Compound  Space group  System  expt.  Functional  Remark  Result
rhombohedral Mn3Te4  R-3m, rhombohedral  -  -  HSE06  -  largest atomic spin magnetic moment 4.621 Bohr magnetons
monoclinic CrInLi2O4  C2/m, monoclinic  -  -  r2SCAN0  -  largest atomic spin magnetic moment 2.897 Bohr magnetons
rhombohedral FeLaO3  -  (0001)-plane biaxial strain: +2.4%  unstrained FeLaO3 (Pnma): ordered moment 4.4 μB (for Fe, 110 K, neutron powder diffraction)  r2SCAN  -  largest atomic spin magnetic moment 4.078 Bohr magnetons; strain energy Es 14.96 meV per atom; ⟨σ∥⟩ (tension positive) 8.173 GPa
rhombohedral ErRbTe2  R-3m, rhombohedral  at the lattice parameters of KErTe2  -  PBEsol+SOC  -  largest atomic spin magnetic moment 2.476 Bohr magnetons; maximum absolute site-resolved orbital moment m_orb 3.892 Bohr magnetons
spinel MgO4V2  Fd-3m, cubic  uniaxial [001] strain of +0.8%  MgO4V2 (Fd-3m): ordered moment 0.47 μB (for V, the component along c, at a low temperature, by neutron diffraction, on a single crystal)  HSE06  not the ground state  largest atomic spin magnetic moment 1.864 Bohr magnetons
tetragonal AgGaMn2Te4  I-42m, tetragonal  -  -  LDA  -  largest atomic spin magnetic moment 3.975 Bohr magnetons
monoclinic BeCuF4  P21/c, monoclinic  -  -  AM05+SOC  -  largest atomic spin magnetic moment 0.706 Bohr magnetons; maximum absolute site-resolved orbital moment m_orb 0.081 Bohr magnetons
ZnFeP2O7  P1  -  -  HISS  -  largest atomic spin magnetic moment 3.538 Bohr magnetons
Mg3NiO4  Pm-3m  -3% uniaxial strain along [110]  -  LDA  -  largest atomic spin magnetic moment 1.072 Bohr magnetons
alpha-NaFeO2  R-3m  -  NaFeO2 (β, Pna21): ordered moment 4.2 μB (for Fe, 290 K)  r2SCAN  not the ground state  largest atomic spin magnetic moment 4.077 Bohr magnetons
tetragonal Br4CoCu2  I-42m, tetragonal  -  -  BEEF-vdW  -  largest atomic spin magnetic moment 2.340 Bohr magnetons
trigonal GeSn5V6  P3m1, trigonal  -  -  HSE06  doubtful  largest atomic spin magnetic moment 2.752 Bohr magnetons